According to HISS, VPt2Ag (space group P4/mmm) (remark: without LO-TO splitting) has a highest Γ-point phonon frequency of 301 cm-1. At the PBEsol level, K3P (space group P63/mmc) (+3.6% biaxial strain in the (0001) plane) (remark: without LO-TO splitting) shows a highest Γ-point phonon frequency of 180 cm-1. According to PET-OMAD-S (machine-learned potential), Mg7In (space group Fm-3m) (remark: without LO-TO splitting) has a highest Γ-point phonon frequency of 253 cm-1. At the r2SCAN level, BaPd2Sn2 (space group C2/m) (+2.4% uniaxial strain along [100]) (remark: without LO-TO splitting) shows a highest Γ-point phonon frequency of 180 cm-1. At the CHGNet 0.3.0 (machine-learned potential) level, Mn (space group R-3m) (at 5 GPa) (remark: without LO-TO splitting) shows a highest Γ-point phonon frequency of 223 cm-1. At the PET-OMat-S (machine-learned potential) level, ZnSe (space group Fm-3m) (+1% biaxial strain in the (001) plane) (remark: without LO-TO splitting) shows a highest Γ-point phonon frequency of 39 cm-1. In experiments on unstrained ZnSe (zincblende, F-43m), the highest zone-centre phonon is 207 cm⁻¹ (Raman scattering). According to PBEsol, LiGaSTe (space group I212121) (remark: without LO-TO splitting) has a highest Γ-point phonon frequency of 349 cm-1. According to r2SCAN, beta-PbO2 (remark: without LO-TO splitting) has a highest Γ-point phonon frequency of 640 cm-1. As measured, it has a highest zone-centre phonon of 653 cm⁻¹ (Raman). According to PET-MAD-S 1.6+D3(BJ) (machine-learned potential), Se2F (space group C2/m) (remark: without LO-TO splitting) has a highest Γ-point phonon frequency of 324 cm-1. According to HSE06, Ba2Sb2O5 (space group P21/c) (remark: without LO-TO splitting) has a highest Γ-point phonon frequency of 674 cm-1. According to rVV10, Hf2PtSe3Te3 (space group Cm) (-3% uniaxial strain along [010]) (remark: without LO-TO splitting) has a highest Γ-point phonon frequency of 208 cm-1. At the PBEsol level, LiAlS2 (space group P63/mmc) (remark: without LO-TO splitting) shows a highest Γ-point phonon frequency of 660 cm-1. According to PBEsol, Sc2ZrPt3 (space group Immm) (remark: without LO-TO splitting) has a highest Γ-point phonon frequency of 229 cm-1. According to r2SCAN, CaAgO2 (space group P4/mmm) (remark: without LO-TO splitting) has a highest Γ-point phonon frequency of 631 cm-1. According to PBEsol, SrZrO2S (space group P4mm) (remark: without LO-TO splitting) has a highest Γ-point phonon frequency of 502 cm-1. According to PBEsol, Mg4ZnSe2Te3 (space group R3m) (remark: without LO-TO splitting) has a highest Γ-point phonon frequency of 315 cm-1. According to optB88-vdW, Ge3S5Se (space group Cm) (+3% biaxial strain in the (001) plane) (remark: without LO-TO splitting) has a highest Γ-point phonon frequency of 354 cm-1. At the r2SCAN level, GaAl2N3 (space group Imm2) (remark: without LO-TO splitting) shows a highest Γ-point phonon frequency of 729 cm-1. According to PBEsol, AlB2P3 (space group P3m1) (-0.75% uniaxial strain along [0001]) (remark: without LO-TO splitting) has a highest Γ-point phonon frequency of 761 cm-1. At the HSE06 level, BaMgAsBr (space group P4/nmm) (+2% biaxial strain in the (110) plane, other dimensions held) (remark: without LO-TO splitting) shows a highest Γ-point phonon frequency of 261 cm-1. According to r2SCAN, Ni5In (space group P-62m) (remark: doubtful; without LO-TO splitting) has a highest Γ-point phonon frequency of 268 cm-1. At the HSE06+D3 level, MoCl6 (space group P-31m) (at 1.5 GPa) (remark: without LO-TO splitting) shows a highest Γ-point phonon frequency of 409 cm-1. According to PET-OMat-S (machine-learned potential), HfFe5 (space group F-43m) (at 2.5 GPa) (remark: without LO-TO splitting) has a highest Γ-point phonon frequency of 398 cm-1. At the HSE06 level, cubic Si3N4 (remark: without LO-TO splitting) shows a highest Γ-point phonon frequency of 997 cm-1. Experimentally, Si3N4 (P63/m) has a highest zone-centre phonon of 1047 cm⁻¹ (Raman). According to r2SCAN, W5Al (space group P4/mmm) (on the lattice of Cr5Al) (remark: without LO-TO splitting) has a highest Γ-point phonon frequency of 428 cm-1. According to LDA, SnAs3 (space group Pmm2) (remark: without LO-TO splitting) has a highest Γ-point phonon frequency of 196 cm-1. According to optB88-vdW, CuIn2SnBi (space group P3m1) (remark: without LO-TO splitting) has a highest Γ-point phonon frequency of 154 cm-1. According to PBEsol, HfZr2TiO8 (space group P-42m) (+1% biaxial strain in the (100) plane) (remark: without LO-TO splitting) has a highest Γ-point phonon frequency of 720 cm-1. According to r2SCAN, In5N2PAs2 (space group R3m) (+1.6% biaxial strain in the (0001) plane) (remark: without LO-TO splitting) has a highest Γ-point phonon frequency of 525 cm-1. According to HSE06, VCoSi (space group F-43m) (remark: without LO-TO splitting) has a highest Γ-point phonon frequency of 383 cm-1. At the PBEsol level, AgHg2InSe4 (space group I-42m) (remark: without LO-TO splitting) shows a highest Γ-point phonon frequency of 198 cm-1. According to PBEsol, LuWO4 (space group P2/c) (at 15 GPa) (remark: without LO-TO splitting) has a highest Γ-point phonon frequency of 878 cm-1.